Heusler TaCo2Al | HSE03 | DOS near EF (about ±0.4 eV): 0.214 states/eV per atom | spin polarization near EF: 44.95 % | largest atomic spin magnetic moment: 1.371 μ_B [expt.: ordered moment 0.75 μB (for Co)]
Cu2HfS2Se(001) surface [C2/m], thickness t = 6.6 Å | hybrid DFT (HSE06) | average nearest-neighbor distance ⟨dNN⟩: 2.352 angstrom | distance between the top and bottom atomic planes of the slab: 5.426 angstrom | shortest interatomic contact: 2.287 angstrom
tin palladium telluride (SnPd7Te8) [P3m1], dopants close together | DFT (r2SCAN) (remark: doubtful) | energy of the pair relative to the two isolated defects: -0.219 eV
palladium bismuth telluride (Pd2BiTe3) [P-3m1], I_Te, 1-in-18 replacement | HSEsol | DOS near EF (about ±0.4 eV): 0.395 states/eV per atom